Simulation summary

| compound | space group | system | functional | remark | electron affinity [eV] | experimental value |
|---|---|---|---|---|---|---|
| ordered YSc₀.₅In₀.₅N₂ | C2/m | (010) face, 5.0 Å thin film | HSE03 | doubtful: the step to a band edge, which was taken from another method's bands, may not hold here | 2.86 | - |
| Al₄Ga₂Se₃S₃ | - | two-dimensional crystal | RPBE | - | 3.71 | - |
| BaAgO₂ | - | film with its surfaces parallel to the (001) planes, around 9 Å in thickness, indices relative to the ordered structure's axes | PBE+D3(BJ) | - | 3.34 | - |
| GeSi5 | P3m1 | (11-20) surface, 7.8 Å film, hydrogen-capped | PW91 | - | 3.53 | - |
| rutile germania | - | (110) face, 9.4 Å thin film | r²SCAN | - | 5.94 | - |
| theta-aluminum oxide | - | (110) face, 5.7 Å thin film | GGA-PBE | - | 3.23 | Al2O3 (phase not stated): electron affinity = 1.92 eV |
| In₄Ga₂TeSe₅ | Cm | two-dimensional crystal, 1-layer | optB88-vdW | doubtful | 4.80 | - |
| alpha-gallium(III) nitride | - | (10-10) face, 11.2 Å thin film | GGA-PBE | - | 4.20 | electron affinity = 4.06 eV ((10-10) face, scanning tunnelling spectroscopy in vacuum) |
| cesium triiodide | Pnma | (001) face, 15.7 Å thin film | HSE06 | - | 3.99 | - |
| MoSeTe | P-3m1 | sheet, 3 layers | optB88-vdW | doubtful | 3.08 | - |
| ordered CdIBr₀.₅Cl₀.₅ | - | two-dimensional crystal | GGA-PBE | - | 4.05 | - |
| Sb₂SeTe₂ | - | two-dimensional crystal | LDA | doubtful | 4.70 | - |